Formula; Symmetry; Functional; Volume per atom [Å3/atom]; experiment
BaAl₂O₇B₂; R32; HSE06; 14.9; -
As2O2Cl6; P21/c; r²SCAN+D4; 23.6; -
Dy₂Ga₇Ge₅ (dysprosium gallium germanide); P1; r²SCAN; 22.4; -
BI₃; P6₃/m; r²SCAN+rVV10; 38.0; volume 38.48 Å³/atom (diffraction)
MnVO₄ (manganese vanadium oxide); C2/c; PBE; 12.7; -
Li3SbTe3; P31m; r²SCAN+rVV10; 34.7; -
Ti2Mo; I4/mmm; r²SCAN; 16.5; -
TiY₂B₄N; P6₃/mmc; r²SCAN; 11.2; -